PBE run on Mo3 N4 Nb1 in C2/m, (010)-plane biaxial strain: -0.5% finished: near-Fermi-level density of states (DOS, window half-width ≈ 0.4 eV) = 0.447 states/eV per atom, total energy per atom referenced to zero strain = 1.103 meV atom⁻¹, average in-plane normal stress (+ tensile, − compressive) = -3.429 GPa
PBEsol run on Cu2ScAlO4 in C2/m, +0.5% uniaxial strain along [010] finished: total energy per atom referenced to zero strain = 0.133 meV atom⁻¹, σ (uniaxial, tension positive) = 0.996 GPa
PBE run on Al2 Ga2 N5 Y1 in Cm, lattice fixed to that of YSc2Al2N5 finished: average nearest-neighbor distance = 2.038 Å, mean bond length between the Ga site and its 6 nearest neighbours = 2.239 Å
Stillinger-Weber (force field) run on ordered Cd0.5Hg0.5Te in P3m1 finished: cell volume per atom = 34 Å³ per atom
PET-OMat-S (machine-learned potential) run on germanium in Cmcm finished: elastic-constant Debye temperature TD = 301.2 K [measured: Ge (diamond, Fd-3m): Debye temperature = 370 K (0 K)]
MACE-MPA-0 (machine-learned potential) run on B2 mercury telluride finished: cell volume per atom = 28 Å³ per atom [measured: HgTe (F-43m): volume = 33.70 Å³/atom (diffraction)]
PBE+D3(BJ) run on zinc blende beryllium selenide in F-43m, [111] axis strained by -3.6%, remaining dimensions unchanged finished: minimum optical phonon frequency ω_min at the Γ point (imaginary modes negative) = 538.6 cm⁻¹, ε∞ (isotropic average) = 6.125, long-wavelength index of refraction (isotropic average) = 2.475, optical birefringence (extraordinary minus ordinary) = -0.022 [measured: unstrained BeSe (F-43m): electronic permittivity = 6.1]
PBE run on Ca1 F6 Mg1 Rb2 in Fm-3m, ε_[001] = -1%, uniaxial finished: total energy per atom referenced to zero strain = 0.547 meV atom⁻¹, σ (uniaxial, tension positive) = -0.993 GPa